PtCo2Ti (Cmmm)
functional: PBEsol
density of states within about 0.4 eV of the Fermi level: 1.002 states/eV per atom
spin polarisation near the Fermi level: -35.83 %
largest spin moment on one atom: 0.881 μB

Al6NiCo3Ti2 (I4mm)
functional: PBEsol+SOC
density of states within about 0.4 eV of the Fermi level: 0.646 states/eV per atom

IrNiSc2 (Cmmm)
functional: vdW-DF3-opt2
density of states within about 0.4 eV of the Fermi level: 0.538 states/eV per atom

Pb5SnPt6 (R32)
functional: rev-vdW-DF2
density of states within about 0.4 eV of the Fermi level: 0.480 states/eV per atom

Al3CuRu2 (P2/m)
functional: r2SCAN
density of states within about 0.4 eV of the Fermi level: 0.287 states/eV per atom
highest zone-centre vibration of the computed cell: 393.8 cm⁻¹

cubic spinel V2MgO4, +0.8% axial strain in the [001] direction
functional: MS-B86bl
remark: not the ground state
density of states within about 0.4 eV of the Fermi level: 0.489 states/eV per atom
spin polarisation near the Fermi level: 99.40 %
largest spin moment on one atom: 1.860 μB
lab value: V2MgO4 (Fd-3m): ordered moment 0.47 μB (for V, the component along c, at a low temperature, by neutron diffraction, on a single crystal)

HgO2 (Pa-3), at 15 GPa
functional: PBEsol
density of states within about 0.4 eV of the Fermi level: 0.235 states/eV per atom

Sc6AsPS4 (C2/m)
functional: LDA
density of states within about 0.4 eV of the Fermi level: 0.458 states/eV per atom

Ga2Rh4Ba2AsP (Amm2)
functional: HSE06
density of states within about 0.4 eV of the Fermi level: 0.217 states/eV per atom
shear modulus (Hill average): 46.57 GPa
Young's modulus (Hill average): 114.3 GPa
highest zone-centre vibration of the computed cell: 367.5 cm⁻¹
Poisson's ratio (Hill average): 0.227
longitudinal speed of sound in a polycrystal: 4.215 km/s

Rh4Mg3CaN4 (I-42m)
functional: AM05
density of states within about 0.4 eV of the Fermi level: 0.390 states/eV per atom
energy of mixing from CaRhN and MgRhN in the P42/mmc structure: -0.351 meV/atom

Y3AsS2 (P-3m1)
functional: optPBE-vdW
density of states within about 0.4 eV of the Fermi level: 0.393 states/eV per atom

Sn6AuNi5 (R-3)
functional: PBEsol
density of states within about 0.4 eV of the Fermi level: 0.478 states/eV per atom
highest zone-centre vibration of the computed cell: 258.2 cm⁻¹
energy of mixing from AuSn and NiSn in the P63/mmc structure: 2.800 meV/atom

Pt2Ta3 (Fmmm)
functional: HSE06
density of states within about 0.4 eV of the Fermi level: 0.589 states/eV per atom

Si6GeCSn4 (C2), (001)-plane biaxial strain: -1.2%
functional: TPSS
density of states within about 0.4 eV of the Fermi level: 0.137 states/eV per atom

NbAlW10 (P-1)
functional: PBEsol
density of states within about 0.4 eV of the Fermi level: 0.537 states/eV per atom
shear modulus (Hill average): 129.7 GPa
Young's modulus (Hill average): 337.9 GPa
Poisson's ratio (Hill average): 0.302
longitudinal speed of sound in a polycrystal: 5.150 km/s
transverse speed of sound in a polycrystal: 2.742 km/s

AgPd3 (C2/m)
functional: PBEsol
density of states within about 0.4 eV of the Fermi level: 1.304 states/eV per atom
highest zone-centre vibration of the computed cell: 224.5 cm⁻¹